First-principles data

Crystal & Space group & System & Theory & Remark & Result & measured \\
\hline
rhombohedral AsP$_{3}$ & R3, rhombohedral & - & PBE0 & - & computed minimum direct energy gap 2.775 eV & - \\
trigonal HfTi$_{3}$Ge$_{2}$C$_{6}$ & P3m1, trigonal & - & HSE & - & computed minimum direct energy gap 1.637 eV & - \\
triclinic SrAuF$_{5}$ & P$\bar{1}$, triclinic & - & HSE & - & computed minimum direct energy gap 4.421 eV; G$_{H}$ 10.52 GPa; E$_{Hill}$ 26.15 GPa; polycrystalline Poisson's ratio ν (Hill average) 0.243; speed of sound (longitudinal, polycrystalline) 2.542 km/s; shear sound speed (polycrystalline) 1.481 km/s & - \\
monoclinic HfTiO$_{4}$ & C2/m, monoclinic & - & GGA-PBEsol & - & computed minimum direct energy gap 3.000 eV & - \\
trigonal Mg$_{3}$Pb$_{3}$Se$_{5}$Te & P3m1, trigonal & cell parameters taken from Mg$_{3}$Cd$_{3}$Se$_{5}$Te & LAK & - & computed minimum direct energy gap 1.497 eV & - \\
KTlS3 & Cmc21 & +1.12% shear strain between [001] and [010] & evGW@r²SCAN & - & computed minimum direct energy gap 2.465 eV & - \\
AgPbBr3 & Pm & +1.2% biaxial strain in the (001) plane & GGA-PBEsol & - & computed minimum direct energy gap 2.085 eV & - \\
Ag2CdI4 & I-42m & -1.2% biaxial strain in the (100) plane & GFN1-xTB (tight binding) & - & computed minimum direct energy gap 2.732 eV & - \\
monoclinic Rb$_{3}$At$_{2}$IBr$_{3}$Cl$_{3}$ & Cm, monoclinic & - & HSE & - & computed minimum direct energy gap 2.844 eV & - \\
rhombohedral RbNaSn$_{2}$Cl$_{6}$ & R3, rhombohedral & - & HSE & - & computed minimum direct energy gap 4.094 eV & - \\
rhombohedral YScIn$_{2}$N$_{4}$ & R3m, rhombohedral & - & LDA & - & computed minimum direct energy gap 1.311 eV & - \\
γ-H4NBr & P4/nmm & -0.75% uniaxial strain along [100] & B3LYP & - & computed minimum direct energy gap 5.934 eV & - \\
Ba2SrPbPt2O6 & Cm & -0.8% biaxial strain in the (010) plane & r²SCAN & doubtful & computed minimum direct energy gap 1.386 eV & - \\
Sn2GeS5Se & P3m1 & - & HSE & - & computed minimum direct energy gap 1.366 eV & - \\
monoclinic Na$_{2}$YBiTe$_{4}$ & P2/m, monoclinic & (100) in-plane biaxial strain of +1% & evGW@r²SCAN & - & computed minimum direct energy gap 2.382 eV & - \\
cubic TiRu$_{2}$Si & Fm$\bar{3}$m, cubic & - & MS-B86bl & - & computed minimum direct energy gap 0.797 eV & - \\
cubic TiPtSi & F$\bar{4}$3m, cubic & pressurized to 4 GPa & HSE & - & computed minimum direct energy gap 2.687 eV & - \\
hexagonal BaMgPH & P6$_{3}$mc, hexagonal & (0001) in-plane biaxial strain of -2% & GGA-PBEsol & - & computed minimum direct energy gap 1.434 eV & - \\
hexagonal CdSe & - & under uniaxial strain of +1% in the [1$\bar{1}$00] direction & M05-2X & - & computed minimum direct energy gap 3.814 eV & unstrained CdSe (P63mc): band gap 1.8 eV (0 K) \\
PbFCl-type SrFI & - & - & HSE & - & computed minimum direct energy gap 5.524 eV & - \\
monoclinic CaMoO$_{4}$ & P2/c, monoclinic & - & GGA-PBEsol & doubtful: it relaxed to a cell whose proportions differ from the given one's by over 8% & computed minimum direct energy gap 2.872 eV & CaMoO4 (tetragonal scheelite, I41/a): band gap 3.79 eV (powder, UV-vis diffuse reflectance) \\
Sn2PtS4Se2 & C2/m & +0.5% biaxial strain in the (100) plane & GW (G0W0 from HSE06) & - & computed minimum direct energy gap 2.167 eV & - \\
rhombohedral Ga$_{4}$C$_{3}$ & R$\bar{3}$m, rhombohedral & (0001) biaxial strain, ε$_{∥}$ = +1.6%, ε$_{⊥}$ = 0 & HSE & - & computed minimum direct energy gap 1.915 eV; strain-induced change in total energy 8.466 meV per atom; average in-plane stress (tensile positive) 6.615 GPa & - \\
Rb2TlInO4 & P2/m & - & HSE & - & computed minimum direct energy gap 2.707 eV & - \\